First-principles data

TlF in #57 by r2SCAN+rVV10 => lattice constant a 6.046 Å, lattice constant b 5.346 Å, lattice constant c 5.046 Å, density 9.097 g/cm³, mean distance to the nearest neighbour 2.434 Å, shortest distance from Tl to another atom 2.434 Å; vs experimental value: a = 6.096, b = 5.489, c = 5.183 Å (diffraction, on the paper's own axes), density = 8.23 g/cm³ (277 K)